Volume, by material and method

### C5H5ClN2 (P21/c)
| source | value | notes |
|---|---|---|
| r2SCAN+rVV10 | 10.55 Å³/atom | calculated |
| measured | 11.51 Å³/atom | 296 K, diffraction |
| measured | 10.39 Å³/atom | 100 K, diffraction |

### BaFeF4 (Cmc21)
| source | value | notes |
|---|---|---|
| LDA | 14.04 Å³/atom | calculated |
| PBEsol | 14.8 Å³/atom | calculated |
| HSE06 | 15.55 Å³/atom | calculated |
| measured | 15.33 Å³/atom | diffraction |

### Tm2Te5O13 (P-1)
| source | value | notes |
|---|---|---|
| r2SCAN+rVV10 | 14.67 Å³/atom | calculated |
| measured | 15.09 Å³/atom | diffraction |

### CeBN2 (P-1)
| source | value | notes |
|---|---|---|
| r2SCAN | 12.26 Å³/atom | calculated |
| measured | 12.31 Å³/atom | diffraction |

### C2H6ClCuN7 (P21/c)
| source | value | notes |
|---|---|---|
| r2SCAN+rVV10 | 10.33 Å³/atom | calculated |
| measured | 11.24 Å³/atom | 293 K, diffraction |

### KBiP2S6 (P21)
| source | value | notes |
|---|---|---|
| r2SCAN+rVV10 | 23.92 Å³/atom | calculated |
| r2SCAN | 25.09 Å³/atom | calculated |
| PBE | 26.17 Å³/atom | calculated |
| measured | 24.25 Å³/atom | 293 K, diffraction |

### NaCaBe2(BO3)2F (Cc)
| source | value | notes |
|---|---|---|
| r2SCAN | 10.08 Å³/atom | calculated |
| the RPA on the volume (on PBEsol's orbitals) | 10.16 Å³/atom | calculated |
| r2SCANh | 10.02 Å³/atom | calculated |
| measured | 10.10 Å³/atom | 293 K, diffraction |

### C6H8CdN10S2 (P21/c)
| source | value | notes |
|---|---|---|
| r2SCAN+rVV10 | 11.39 Å³/atom | calculated |
| measured | 12.19 Å³/atom | 293 K, diffraction |